| crystal | space group | case | functional | computed smallest direct gap [eV] | observed |
|---|---|---|---|---|---|
| CdSnO2 | #99 | P = 2 GPa | PBEsol+D3 | 0.916 | - |
| BaZnSeTe | #160 | - | HSE06@PBE | 1.733 | - |
| cubic CsGeI3 | - | - | r2SCAN | 0.573 | CsGeI3 (R3m): band gap = 1.51 eV (20 K, band-edge photoluminescence peak) |
| GaAlN2 | #156 | - | rSCAN | 3.259 | - |
| hexagonal Ge2Bi2Te5 | P-3m1 | -0.5% biaxial strain in the (0001) plane | HSE06@PBE | 1.053 | - |
| CaTiO3 | #221 | constrained to the PbTiO3 lattice | r2SCAN | 2.670 | unstrained CaTiO3 (orthorhombic perovskite, Pnma): smallest direct gap = 3.5 eV (Gamma-Gamma, approximate) |
| zinc blende GaN | - | - | WC | 1.443 | band gap = 3.3 eV (cubic) |
| TaVO5 | #107 | constrained to the TaNbO5 lattice | LAK | 0.400 | - |